DFT results

crystal, symmetry, system, experiment, functional, result
Rb2Pb2Te3, Pnma, -, -, r2SCAN+rVV10, density 5.72 g/cm³; energy above competing phases 25 meV/atom; cohesive energy 2.96 eV/atom
Na3Li, Immm, (112)-oriented surface, -, r²SCAN, surface energy 0.27 J/m2
hP12-tungsten diboride, P63/mmc, (20-25)-oriented surface, -, PBEsol, surface energy 2.77 J/m2
ScAsO3, R3m, -, -, DD-r2SCANH with spin-orbit coupling, excess of the least direct gap over the band gap by DD-r2SCANH 0.13 eV
Zr2Ir6B, Fm-3m, (331) surface, -, r²SCAN, work function 4.49 eV
AlSbO4, Cmmm, -, -, r2SCAN+rVV10, formation energy -2.38 eV/atom
Ga3AlO6, P-1, -, "Al0.5Ga1.5O3 (alloy, monoclinic beta, C2/m): band gap = 5.15 eV (film, XPS energy loss onset)", DD-r2SCANH with spin-orbit coupling, calculated band gap 6.13 eV
inverse spinel FeGa2O4, Imma, -, -, HSE06, formation energy -1.85 eV/atom
Sc2Au2Tl, P4/mbm, (111)-oriented surface, -, r2SCAN+rVV10, work function 3.77 eV
GeSiS3, P21/c, -, -, HSE06, calculated band gap 2.90 eV
Ag8Mg3Ga4MoF28, Pm, -, -, r²SCAN, volume 13.1 Å³/atom
W31Zn, Fm-3m, dilute Zn solute, -, r²SCAN, heat of solution of the dopant 1.17 eV; heat of solution of the dopant at saturation 1.17 eV; change of volume by one atom of the dopant -1.7 Å³; binding energy of the dopant with a vacancy 0.32 eV